DFT results

Task: estimate the PET-MAD-S 1.6 (machine-learned potential) result for TaWZr2C4 (R-3m, no. 166).
Answer: lowest Γ-point phonon frequency excluding acoustic modes (imaginary reported as negative) 79.08 cm^-1

Task: estimate the HSE result for TaW4Cr4 (I4/mmm).
Answer: volume per atom 14 Å³/atom

Task: estimate the GW (G0W0@HSE06) result for NiGe2F6 (C2/m, no. 12).
Answer: calculated band gap 7.1 eV

Q: What does MACE-MPA-0 (machine-learned potential) give for MoRu2Ni (P4/mmm)?
A: The volume per atom is 13 Å³/atom.

Task: estimate the PET-OMat-S (machine-learned potential) result for PdPtIn3 (P2/m, no. 10).
Answer: lowest Γ-point phonon frequency excluding acoustic modes (imaginary reported as negative) 51.51 cm^-1

Q: What does GGA-PBEsol give for K4Au4SnGe (C2, no. 5)?
A: The formation energy is -0.3 eV atom⁻¹.

Task: estimate the HSE result for CoC4N2H4I2 (Cmmm, no. 65).
Answer: largest on-site spin moment 0.897 Bohr magnetons

Task: estimate the GGA-PBEsol result for CaAuF5 (P-1).
Answer: lattice parameter along the a axis 4.279 Å, unit cell dimension c 5.907 Å, density 4.503 g/cm³ and ⟨dNN⟩ 1.986 Å

Task: estimate the r2SCAN+D3(BJ) result for C12H16Cl2CuN4O2 (P-1).
Answer: volume per atom 10 Å³/atom
Measurements on it find a volume of 10.06 Å³/atom (123 K, diffraction).

Q: What does PBEsol+D3(BJ) give for Cs2N3Br (P4/mbm, no. 127) (remark: doubtful)?
A: The hole eff. mass (directional harmonic avg.) is 2.748 mₑ.

Q: What does GGA-PBEsol give for Rb3CoH6 (Fm-3m, no. 225)?
A: The optical transition energy (median) is 6.199 eV, the Poisson's ratio νH in the Hill approximation is 0.245, the longitudinal sound speed in the polycrystalline material is 3.633 km/s, the polycrystalline shear wave velocity is 2.111 km/s and the elastic-constant Debye temperature TD is 283.3 K.

Task: estimate the DFT-LDA result for WRe2S2Se2Te2 (P3m1, no. 156).
Answer: density of states N(E) averaged over approximately EF ± 0.4 eV 0.534 states/eV per atom

Task: estimate the GGA-PBEsol result for CuAu-ordered CuInS2 (under uniaxial strain of -1% in the [110] direction).
Answer: reflectance (589 nm) 26.63 %, 589 nm refractive index 2.858, imaginary refractive index (589 nm) 0.835, 193 nm refractive index 1.809 and imaginary refractive index (193 nm) 1.792
In experiments on unstrained CuInS2 (chalcopyrite, I-42d), the refractive index is 2.6.

Task: estimate the PBEsol+D3 result for LiO2I (P42/ncm).
Answer: volume per atom 13 Å³/atom

Q: What does r²SCAN give for Ti3Ga4 (Immm, no. 71) (under uniaxial strain of -1% in the [100] direction)?
A: The lattice parameter along the a axis is 3.040 Å, the b is 4.090 Å, the unit cell dimension c is 17.64 Å, the density is 6.399 g/cm³, the ⟨dNN⟩ is 2.560 Å and the minimum distance from Ga to its nearest neighbors is 2.410 Å.

Q: What does r²SCAN give for HfTiSiGe (P21/m, no. 11) (ε_biax = +2.4% in the (001) plane)?
A: The density of states N(E) averaged over approximately EF ± 0.2 eV is 0.371 states/eV per atom, the energy relative to the unstrained structure is 14.41 meV atom⁻¹ and the ⟨σ∥⟩ (tension positive) is 5.719 GPa.

Task: estimate the GGA-PBEsol result for PtCo2PdNi4 (P-4m2, no. 115).
Answer: calculated band gap 0.0 eV

Task: estimate the r2SCAN+D3(BJ) result for C12H10I2CdN2O4 (P-1, no. 2) (remark: doubtful).
Answer: electron effective mass m* 3.96 mₑ

Q: What does DFT-LDA give for Fe2Co9Cu (P4/mmm)?
A: The density of states N(E) averaged over approximately EF ± 0.4 eV is 1.399 states/eV per atom, the spin polarization around the Fermi energy is -31.69 % and the largest on-site spin moment is 2.312 Bohr magnetons.

Q: What does GGA-PBEsol give for Cs2LiOsC6N6 (Fm-3m, no. 225)?
A: The net magnetic moment μ is 0.1 μB/atom.

Q: What does HSE06+BSE give for Mg2AlBiO6 (R3, no. 146) (ε_biax = +1.6% in the (0001) plane, all other strains zero)?
A: The lowest direct exciton binding energy is 0.520 eV and the refractive index at 589 nm including excitonic effects is 2.271.

Task: estimate the G0W0+BSE result for ZrSi5N8 (I-4, no. 82).
Answer: lowest direct exciton binding energy 0.431 eV and refractive index at 589 nm including excitonic effects 2.367

Task: estimate the r²SCAN result for MnRuZn4 (Immm, no. 71) (remark: not the ground state).
Answer: lattice parameter along the a axis 4.193 Å, b 5.381 Å, unit cell dimension c 7.296 Å, density 8.422 g/cm³ and ⟨dNN⟩ 2.513 Å

Task: estimate the r2SCAN+D3(BJ) result for InSbSeTe2 (R3m, no. 160).
Answer: lowest photon energy hν with α ≥ 10 μm⁻¹ 1.355 eV, reflectance (589 nm) 47.02 %, 589 nm refractive index 4.207, imaginary refractive index (589 nm) 2.156, 193 nm refractive index 1.237 and imaginary refractive index (193 nm) 1.497